Calculated properties

bare amorphous HfO2, etch step SOCl2(g) → Cl (on 1 Hf) + SOCl (on 1 Hf and 1 O) (SOCl2 breaking its S-Cl bond), 1.19 nm² cell by r2SCAN+rVV10 (remark: one patch of a glass that a learned potential made) → zero-point correction to the activation barrier (from the adsorbed state) -0.01 eV, zero-point correction to the transition-state energy (relative to the separated reactants) 0.01 eV, zero-point correction to the adsorption energy before reaction 0.02 eV, zero-point correction to the reaction energy (from the separated reactants to the product) 0.04 eV
bare tungsten(110), reaction Hf(NMe2)4 → Hf(NMe2)3* + NMe2* (Hf(NMe2)4 = tetrakis(dimethylamido)hafnium) at a full inhibitor layer of butylamine (bound by BuNH2 → C4H10N* + ½ H2; 6.1 per nm²), simulation cell cross-section 1.48 nm² by rev-vdW-DF2//r2SCAN+rVV10 (remark: not checked against measurements; a surface atom is drawn up, over an unknown barrier; from a constrained structure, not a true saddle) → transition-state energy (relative to the separated reactants) 9.27 eV, activation barrier (from the adsorbed state) 9.78 eV, shift of the transition-state energy by the inhibitor (inhibited less uninhibited surface, each at its best site) 12.27 eV
amorphous gallium-zinc oxide (1:1 Ga:Zn), Zn atom (bonded to 4 O; 3.76 Å from the defect) at an O vacancy (charge 0; the missing O was bonded to 1 Ga and 2 Zn; nearest metals Ga at 1.4 Å, Zn at 1.6 Å, Zn at 2.2 Å, Ga at 3.1 Å and Ga at 3.5 Å) by r2SCAN (remark: not checked against measurements; a learned potential made the glass; with the core hole its sign may differ) → initial-state Zn 1s binding-energy shift (relative to its element's mean in the defect-free film) 0.33 eV, initial-state Zn 1s binding-energy shift (relative to the same atom without the defect) -0.09 eV
CsCl-type TiRe by PBEsol → lattice constant a 3.084 Å [lab value: a = 3.118 Å (diffraction)]
dissociation step *CH2NH2 → *CH2 + *NH2 on the (111) facet of Cu by harmonic transition-state theory on r2SCAN+rVV10//rev-vdW-DF2 (remark: the same calculation in rev-vdW-DF2 missed its lab check on barriers) → log10 of the forward rate constant in s⁻¹ (200 °C) 0.1, log10 of the forward rate constant in s⁻¹ (300 °C) 2.3, log10 of the forward rate constant in s⁻¹ (400 °C) 3.9, log10 of the backward rate constant in s⁻¹ (300 °C, per site at unit coverages) 3.9
decomposition of adsorbed CH3F to adsorbed CH3 and adsorbed F on the nitrogen-terminated (10-11) face of ε-TaN by optB88-vdW//rev-vdW-DF2 (remark: the same calculation in rev-vdW-DF2 missed its lab check; a structure isn't fully relaxed) → activation barrier from the adsorbed reactant 0.31 eV, energy of the transition state relative to the gas-phase reactant -0.59 eV
aqueous cleavage of the Si-H bond of SiH(SiH3)2-H (a cluster model of silicon) by acid hydrolysis with H3O⁺, reactants plus 3 explicit H2O, etchant conc. 1 M, direct non-adduct route by r2SCAN-D4/SMD//B3LYP-D4 (remark: this method missed its lab check; the change with temperature is unreliable; probably too high, as the hydronium must stay beside the bond) → log10 of the Eyring rate per bond in s⁻¹ (80 °C, 1 mol/L of etchant) -7.5, log10 of the Eyring rate per bond in s⁻¹ (160 °C, 1 mol/L of etchant) -5.4
Si(OEt)4 adsorbed on dried amorphous SiO2, with strained, exposed Si and 1.4 free OH per nm², coverage 0.69 per nm², reacted: split into SiC6H15O3 (on O) and C2H5O (on Si), 1 Si-O bond opened by ωB97M-V//r2SCAN+rVV10 (remark: the same calculation in r2SCAN+rVV10 missed its lab check; one small patch, and a learned potential made the glass; the surface is metastable, as it has a lower form; other products may be lower) → reactive adsorption energy from the gas (negative if exothermic) -2.44 eV